## Fe2PBr (R-3m), 6 GPa
revTPSS results
atomic volume: 13.9 Å³/atom

## VW3CN3 (P3m1)
PET-OMat-S (machine-learned potential) results
atomic volume: 10.1 Å³/atom

## ordered Mg0.75Cd0.25S (P-43m), under biaxial strain of -1.5% in the (111) plane
PBE0@PBE results
calculated smallest valence-to-conduction band gap at the same k-point: 4.460 eV

## YTaO4 (P-4m2)
optB88-vdW results
calculated band gap Eg: 2.43 eV
expt.: YTaO4 (phase not stated): optical gap 5.2 eV (luminescence excitation spectrum)

## MgGdGa (P-62m)
r2SCAN meta-GGA results
remark: doubtful
near-Fermi-level density of states (DOS, window half-width ≈ 0.2 eV): 0.265 states/eV per atom
spin polarization ratio near the Fermi energy: 24.24 %

## Zn2Al2O5 (P63/mmc), -3% biaxial strain in the (10-10) plane
DFT (PBEsol) results
effective mass of electrons: 0.31 mₑ

## InGaO3 (Cm)
PET-OMAD-S (machine-learned potential) results
atomic volume: 12.0 Å³/atom
expt.: InGaO3 (P63/mmc): volume 11.42 Å³/atom (diffraction)

## Zn2SnGeN4 (Pc), -0.75% uniaxial strain along [001]
HSE06@PBE results
calculated band gap Eg: 1.87 eV

## Ru4Ge3C (R3), uniaxial strain ε = +0.5% along [0001]
PET-OMat-S (machine-learned potential) results
frequency of the lowest Γ-point optical mode (negative values denote imaginary frequencies): 104.7 cm^-1

## Hg2ZnSe3 (C2)
SevenNet-0+D3(BJ) (machine-learned potential) results
GH: 11.41 GPa
isotropic Young's modulus in the Voigt–Reuss–Hill (VRH) scheme: 30.59 GPa
VRH Poisson's ratio: 0.341
vL (polycrystal): 2.446 km s⁻¹
polycrystalline shear wave velocity: 1.201 km s⁻¹
ΘD (elastic): 138.0 K

## CsFe2In9 (Cmmm)
DFT (PBE) results
atomic volume: 25.5 Å³/atom

## VMoN2 (P-6m2), uniaxial strain ε = +0.5% along [11-20]
DFT (PBE) results
length of lattice vector c: 5.470 angstrom
D_calc: 7.670 g/cm³
average nearest-neighbour interatomic distance: 2.112 angstrom
min. N–1NN distance: 2.098 angstrom
d_max from N to its first coordination shell: 2.160 angstrom
average transverse strain: -0.097 %

## anatase HfO2
GW (G0W0@PBE) results
calculated band gap Eg: 6.29 eV
expt.: HfO2 (monoclinic, P21/c): band gap 5.8 eV

## TaOsHgZn (P4mm), 8 GPa
DFT (PBEsol) results
cell length a: 3.227 angstrom
length of lattice vector c: 6.020 angstrom
D_calc: 16.88 g/cm³
average nearest-neighbour interatomic distance: 2.593 angstrom

## Nb5Pt3Si8 (Pm)
r2SCAN meta-GGA results
calculated band gap Eg: 0.00 eV

## MgO (Fm-3m), +1.2% biaxial strain in the (111) plane
PET-OMAD-S (machine-learned potential) results
elastic strain energy: 3.273 meV/atom
⟨σ∥⟩ (tension positive): 4.545 GPa

## ordered Ga0.625In0.375N (P3m1)
r2SCAN+SOC results
atomic volume: 12.9 Å³/atom

## KLi3GeO4 (P-1), under biaxial strain of -1.5% in the (001) plane
DFT (PBEsol) results
d_max from Ge to its first coordination shell: 1.845 angstrom
strain component in the direction normal to (001): 0.905 %

## PdAu (R-3m), under biaxial strain of -1% in the (10-10) plane
WC results
near-Fermi-level density of states (DOS, window half-width ≈ 0.2 eV): 0.653 states/eV per atom
mean carrier speed at the Fermi energy: 5.083 10⁵ m/s

## PtSe2 (P63/mmc)
DFT-LDA results
calculated band gap Eg: 0.00 eV
expt.: PtSe2 (1T, P-3m1): band gap 0.62 eV (film, bilayer, scanning tunneling spectroscopy)

## Pt3Bi2 (P-3m1)
DFT (PBE) results
near-Fermi-level density of states (DOS, window half-width ≈ 0.2 eV): 0.553 states/eV per atom

## CuCrO3 (Cc)
PBE+U results
cell length a: 9.983 angstrom
lattice parameter b: 5.255 angstrom
length of lattice vector c: 9.624 angstrom
conventional-cell β: 120.9 °

## WMoSi4 (C2/m), +1.5% biaxial strain in the (001) plane
DFT (PBE) results
near-Fermi-level density of states (DOS, window half-width ≈ 0.2 eV): 0.106 states/eV per atom
elastic strain energy: 9.137 meV/atom
⟨σ∥⟩ (tension positive): 7.022 GPa

## HfNbAlC (P-3m1)
DFT-LDA results
atomic volume: 15.0 Å³/atom